With PET-OMat-S+D3(BJ) (machine-learned potential), we obtain for chalcopyrite CuGaS2 a volume per atom of 18.4 Å³ per atom. Experimentally, it has a volume of 18.75 Å³/atom (diffraction).
With r2SCAN+D3(BJ), we obtain for β-BiI in #12 (remark: doubtful) a directional harmonic mean hole mass ⟨1/m_h*⟩⁻¹ of 0.494 m0.
With PBE0@PBE, we obtain for the rubidium mercury phosphide Rb4HgP2 in #166 a calculated band-gap energy of 2.10 eV.
Calculations on Ta4Ti3C7 in Cm with GGA-PBEsol yield a volume per atom of 10.6 Å³ per atom.
With HSE06@PBE, we obtain for the zinc tin oxide ZnSnO3 in #155 (-2.4% biaxial strain parallel to (0001)) a calculated band-gap energy of 2.86 eV. Experiment gives ZnSnO3 (phase not stated) a band gap of 3.5 eV (1e+20 carriers per cm³).
With GGA-PBE, we obtain for InGaAl5As7 in Cm (+2% uniaxial strain along [010]) a directional harmonic mean hole mass ⟨1/m_h*⟩⁻¹ of 0.170 m0, a total energy per atom referenced to zero strain of 2.836 meV atom⁻¹ and a longitudinal stress in uniaxial tension (+) or compression (−) of 1.872 GPa.
Calculations on the bismuth aluminum oxide BiAlO3 in #156 with SevenNet-0+D3(BJ) (machine-learned potential) yield a lowest zone-center optical phonon frequency (negative if imaginary) of 89.65 cm^-1.
With GGA-PBEsol, we obtain for HfNbNO3 in #4 a calculated smallest valence-to-conduction band gap at the same k-point of 2.586 eV.
Calculations on the zirconium platinum sulfide ZrPtS4 in #10 (-1.5% biaxial strain parallel to (100)) with DFT-LDA yield a volume per atom of 18.5 Å³ per atom.
With GGA-PBEsol, we obtain for the lithium vanadium oxide LiVO2 in #123 (remark: not the ground state) a density of electronic states g(E) within roughly 0.2 eV on either side of the Fermi level of 0.580 states/eV per atom, a mean Fermi velocity ⟨v_F⟩ of 3.590 10⁵ m/s, a spin polarisation near the Fermi level of 57.21 %, a modulus of rigidity (Hill average) of 77.11 GPa, a Young's modulus E in the Hill approximation of 204.7 GPa and a c11 of 228.5 GPa.
Calculations on Al4NAs3 in #25 with PET-OMat-S (machine-learned potential) yield a K_0 of 79 GPa.
Calculations on Al2NP in #164 with rev-vdW-DF2 yield a lowest zone-center optical phonon frequency (negative if imaginary) of 143.8 cm^-1.
Calculations on a sheet of MoS2 (on the lattice of TaS2) with GGA-PBEsol yield a density of electronic states g(E) within roughly 0.2 eV on either side of the Fermi level of 0.399 states/eV per atom.
Calculations on Ta2RuCu in P4mm with PET-OMat-S (machine-learned potential) (remark: without LO-TO splitting) yield a top zone-centre optical mode of 204 cm^-1.
With PBEsol+D3, we obtain for GaAl2PAs2 in P3m1 (-1.5% uniaxial strain along [0001]) a directional harmonic mean hole mass ⟨1/m_h*⟩⁻¹ of 0.204 m0, a total energy per atom referenced to zero strain of 2.096 meV atom⁻¹ and a longitudinal stress in uniaxial tension (+) or compression (−) of -2.023 GPa.
Calculations on GaAlB2P4 in #25 with GGA-PBE yield a density of electronic states g(E) within roughly 0.2 eV on either side of the Fermi level of 0.290 states/eV per atom.
Calculations on the lithium cobalt manganese oxide LiCoMnO3 in #2 with PBE+U yield a net spin moment of 0.00 Bohr magnetons per atom.
Calculations on GaScN2 in R3m (on the lattice of GaAlN2) with GGA-PBE yield a calculated smallest valence-to-conduction band gap at the same k-point of 3.225 eV.
With GGA-PBE, we obtain for B2 AlNi (remark: without LO-TO splitting) a top zone-centre optical mode of 290 cm^-1.
With HSEsol, we obtain for the barium strontium titanium oxide Ba2SrTi3O9 in #65 a calculated band-gap energy of 3.14 eV.
With DFT-LDA, we obtain for the hafnium zirconium niobium nitride Hf2ZrNb3N6 in #156 a heat of formation of -1.82 eV per atom.
Calculations on Co4GeSi3 in #146 (strained +2.25% in shear between [0001] and [11-20]) with PET-OMat-S (machine-learned potential) yield a total energy per atom referenced to zero strain of 1.842 meV atom⁻¹ and a σ_shear of 2.295 GPa.
Calculations on Zn8S2Se3Te3 in #6 with GGA-PBEsol yield a directional harmonic mean hole mass ⟨1/m_h*⟩⁻¹ of 0.290 m0.
With GGA-PBE, we obtain for the yttrium scandium nitride YScN2 in #123 (uniaxial [110] strain of +1.6%, laterally clamped) a mean nearest-neighbour (NN) spacing of 2.360 angstrom, a smallest first-neighbour distance of scandium of 2.360 angstrom and a longest Sc bond length in the first coordination shell of 2.405 angstrom.
With r2SCAN meta-GGA, we obtain for CsRbIn2BrCl5 in Imm2 (remark: doubtful: it includes the strain energy of another functional's geometry) a heat of formation of -1.65 eV per atom.
Calculations on BVO4 in #82 (uniaxially strained by +0.8% along [110]) with GGA-PBEsol yield a volume per atom of 15.2 Å³ per atom.
With r2SCAN meta-GGA, we obtain for the niobium antimonide Nb3Sb in #223 (remark: doubtful) a density of electronic states g(E) within roughly 0.2 eV on either side of the Fermi level of 0.428 states/eV per atom.
Calculations on wurtzite InN with GGA-PBEsol yield a volume per atom of 15.8 Å³ per atom. In the lab, it shows a volume of 15.39 Å³/atom (diffraction).
With r2SCAN meta-GGA, we obtain for Ru2GeSi in #26 a density of electronic states g(E) within roughly 0.2 eV on either side of the Fermi level of 0.666 states/eV per atom.
With GGA-PBE, we obtain for Sr3BaHF7 in #38 (remark: doubtful: it includes the strain energy of another functional's geometry) a heat of formation of -3.47 eV per atom.
Calculations on intermetallic Al2Ir in #123 with vdW-DF-C09 yield a density of electronic states g(E) within roughly 0.2 eV on either side of the Fermi level of 0.315 states/eV per atom.
With GW (G0W0@PBE), we obtain for galena (PbS) in #225 a calculated band-gap energy of 0.85 eV. As measured, it has a band gap of 0.41 eV (direct).